ScF3 (P-3m1) (at 12 GPa) was studied in RPBE, where its theoretical lowest direct band-gap energy E_dir equals 6.085 eV.
Na3AsS4 (P-421c) was studied in DFT-PBE, where its theoretical lowest direct band-gap energy E_dir equals 1.493 eV.
orthorhombic TiLa2O5 (uniaxially strained by -3% along [100]) was studied in DFT-PBE, where its theoretical lowest direct band-gap energy E_dir equals 3.492 eV.
Within DFT-PBEsol, shandite SnInCo3S2 (+3% biaxial strain parallel to (11-20)) is found to have a theoretical lowest direct band-gap energy E_dir of 0.324 eV.
Within PBE0@PBE, Mg4AsI5 (I4/mmm, tetragonal) is found to have a theoretical lowest direct band-gap energy E_dir of 2.819 eV.
Within DFT-r2SCAN, SnSi3 (Fmm2) (+0.75% biaxial strain in the (010) plane) is found to have a theoretical lowest direct band-gap energy E_dir of 0.344 eV.
wurtzite zinc telluride was studied in PBE0, where its theoretical lowest direct band-gap energy E_dir equals 2.918 eV. As measured, ZnTe (P63mc) has a band gap of 2.3 eV (nanostructure, micro-photoluminescence of single nanowires at room temperature).
Within r2SCAN+D3(BJ)-ATM, GaAl5P6 (P31m, trigonal) (+0.8% biaxial strain parallel to (0001)) is found to have a theoretical lowest direct band-gap energy E_dir of 2.563 eV.
Within HSE06@PBE, Si2CO6 (C222, orthorhombic) is found to have a theoretical lowest direct band-gap energy E_dir of 7.843 eV.
ordered Ba0.5Ca1.5AlNbO6 (I4mm, tetragonal) (using the BaSr3Al2Nb2O12 cell parameters) was studied in DFT-r2SCAN, where its theoretical lowest direct band-gap energy E_dir equals 1.397 eV.
ferroelectric orthorhombic hafnium dioxide (+1.5% equibiaxial strain in (001), other strain components zero) was studied in DFT-PBE, where its theoretical lowest direct band-gap energy E_dir equals 4.606 eV. Measurements on unstrained HfO2 (phase not stated) find a smallest direct gap of 5.9 eV.
Within AM05, ZnSnS2 (R-3m, rhombohedral) is found to have a theoretical lowest direct band-gap energy E_dir of 0.898 eV.
Within DFT-r2SCAN, an ultrathin sheet of aluminum monoselenide (AlSe) is found to have a theoretical lowest direct band-gap energy E_dir of 2.996 eV.
Within DFT-PBE, Ga2PAs (Pm) (+1.2% biaxial strain in the (010) plane) is found to have a theoretical lowest direct band-gap energy E_dir of 0.468 eV. Measurements on GaP0.5As0.5 (alloy, F-43m) find a smallest direct gap of 2.04 eV (polycrystal, 1e+17 carriers per cm³, 300 K, electroreflectance).
gamma-gallium(II) selenide (+1.5% biaxial strain parallel to (0001)) was studied in HSE06@PBE (remark: doubtful: the step to a band edge, which was taken from another method's bands, may not hold here), where its theoretical lowest direct band-gap energy E_dir equals 0.919 eV. As measured, unstrained GaSe (R3m) has a band gap of 2.1 eV (Photoluminescence).
ordered Hf0.25Zr0.75Se2 (P-4m2, tetragonal) (pressurized to 1 GPa) was studied in DFT (LDA), where its theoretical lowest direct band-gap energy E_dir equals 0.192 eV.